DFT results

CoNi2Al3 (Cmmm), (010) surface, 12.3 Å film | PBE | nearest-neighbor distance averaged over all atoms: 2.460 Å | extent of the slab's atomic coordinates along the surface normal: 10.33 Å | min. internuclear distance: 2.419 Å
orthorhombic ordered W0.5Mo0.5Si2 (010) surface (Cmmm, no. 65), 11.7 Å film | r2SCAN+rVV10 | work function φ: 4.64 eV
cubic GaAuLi2 (F-43m, no. 216) | vdW-DF-cx | average DOS within approximately ±0.4 eV of the Fermi level: 0.305 states/eV per atom
monoclinic NbTaO5 (P2/m, no. 10) | PBE | volume: 17.8 A^3/atom
rhombohedral ordered Mg0.5Zn0.5Se (R3m, no. 160), P atom occupying a Se lattice site (P_Se) (next to 3 Mg and 1 Zn), 7.14% P | PBEsol | lattice constant a: 4.063 Å | unit-cell edge length c: 20.25 Å | ⟨d⟩ from the doped site to its 4 NNs: 2.437 Å | ΔV_atom/V_atom: -0.484 %
monoclinic AlAu (100) surface (P21/m, no. 11), 6.4 Å film | PBE+D3(BJ) (remark: doubtful) | average DOS within approximately ±0.2 eV of the Fermi level: 0.372 states/eV per atom
W2MoSi6 (Immm) | WC (remark: doubtful: it includes the strain energy of another functional's geometry) | formation enthalpy: -0.46 eV/atom
cubic AlGaCu (110) surface (F-43m, no. 216), 10.1 Å film | PBE+D4 (remark: doubtful) | average DOS within approximately ±0.2 eV of the Fermi level: 0.280 states/eV per atom
tetragonal ordered Cd0.5Zn0.5Te (I-42d, no. 122) | r²SCAN | calculated band gap E_g: 1.56 eV
cubic Mg3Li (Fm-3m, no. 225) | LDA | average DOS within approximately ±0.4 eV of the Fermi level: 0.319 states/eV per atom | G_VRH: 19.40 GPa | Hill-averaged Young's modulus: 48.97 GPa | enthalpy of mixing ΔH_mix with respect to pure Im-3m lithium and Im-3m magnesium: -62.34 meV/atom | Poisson's ratio (Voigt–Reuss–Hill average): 0.263
tetragonal BiCaS2F (P4/nmm, no. 129), free-standing 2D crystal, 1 layer | r2SCAN+D3(BJ)-ATM | electron affinity: 4.02 eV
rhombohedral Al3In2P4As (R3m, no. 160) | PET-OMat-S+D3(BJ) (machine-learned potential) (remark: without LO-TO splitting) | highest-frequency Γ mode without LO–TO splitting: 465 1/cm
trigonal MgSiN2 (11-20) surface (P3m1, no. 156), 10.8 Å film | HSE06@PBE | calculated minimum direct band gap: 2.988 eV [measured: MgSiN2 (Pna21): smallest direct gap = 6.35 eV (film, optical transmittance)]
Ni2Cu3Ag (Amm2) | MACE-MPA-0 (machine-learned potential) | polycrystalline transverse sound velocity: 2.450 km s⁻¹ | elastic-constant Debye temperature T_D: 351.1 K
trigonal SnHfS4 (P-3m1, no. 164), neutral Li interstitial (Li_i), 24-atom cell, from the pure elements | r2SCAN+rVV10 (remark: doubtful: it includes the strain energy of another functional's geometry) | ΔE_f: -1.67 eV
TaW2Mo2N5 (P3m1), neutral Mo vacancy (site 2 of 2), 40-atom cell, from the pure elements | PBE | ΔE_f: -0.13 eV
Ag, thin (0001)-oriented layer, about 14 Å thick | PBE+rVV10L | average DOS within approximately ±0.2 eV of the Fermi level: 0.305 states/eV per atom
T2-MgAl2C2 (P-3m1), neutral C-on-Al antisite, 30-atom cell | HSE06 | calculated largest E_g near the Fermi energy: 1.456 eV | calculated electronic gap between occupied and empty levels: 0.000 eV
GaInSeTe, free-standing 2D crystal | PBE (remark: doubtful) | ionisation energy: 4.80 eV
orthorhombic Al12MoNb2Ta (Pmmm, no. 47) | PBEsol | average DOS within approximately ±0.4 eV of the Fermi level: 0.262 states/eV per atom
orthorhombic ZrGeTe4 (110) surface (Cmc21, no. 36), 7.7 Å film | HSE06@PBE | calculated band gap E_g: 1.18 eV [measured: ZrGeTe4 (Cmc21): optical gap = 0.5 eV (roughly, an indirect gap, at room temperature, from a Tauc plot, on bulk flakes)]
cubic ordered ZnSe0.25S0.75 (P-43m, no. 215) | PBEsol | formation enthalpy: -0.78 eV/atom
Ti2GeO6 (C222) | rigid-ion Morse (force field) | G_VRH: 18.57 GPa | Hill-averaged Young's modulus: 52.40 GPa | highest Γ-point phonon frequency of the simulation cell: 1006 1/cm | Poisson's ratio (Voigt–Reuss–Hill average): 0.411 | aggregate compressional wave velocity V_P: 6.813 km s⁻¹ | polycrystalline transverse sound velocity: 2.652 km s⁻¹
tetragonal NbHfCN (110) surface (P4/mmm, no. 123), 4.5 Å film | PBE | average DOS within approximately ±0.2 eV of the Fermi level: 0.453 states/eV per atom